{"compound": "ordered Sn₀.₁₂₅Si₀.₈₇₅", "space_group": "No. 38", "method": "PET-OMAD-S (machine-learned potential)", "orientation-averaged phonon thermal conductivity at 300 K [W/(m·K)]": 30.95, "lattice thermal conductivity (κxx + κyy + κzz)/3 at 300 K with one isotope per element [W/(m·K)]": 33.29}
{"compound": "Cs1 F4 Mg1 Tl1", "space_group": "No. 107", "method": "PET-MAD-S 1.6 (machine-learned potential)", "atomic volume [Å³/atom]": 17.7}
{"compound": "As2 Ta1", "space_group": "No. 181", "method": "HSE06", "remark": "without LO-TO splitting", "highest-frequency Γ mode without LO–TO splitting [cm-1]": 219, "lab value": "As2 Ta1 (monoclinic, C2/m): highest zone-centre phonon = 286.3 cm⁻¹ (single crystal, 10 K, polarized Raman scattering)"}
{"compound": "Ag4 Ba1 S4 Sr1", "space_group": "No. 12", "method": "r2SCAN", "directionally averaged hole effective mass (harmonic mean) [m0]": 0.483, "max. Γ phonon freq. (computed cell) [cm-1]": 264.1, "alloy formation enthalpy from the P3̄m1 parent compounds SrAg₂S₂ and BaAg₂S₂ [meV/atom]": 6.427}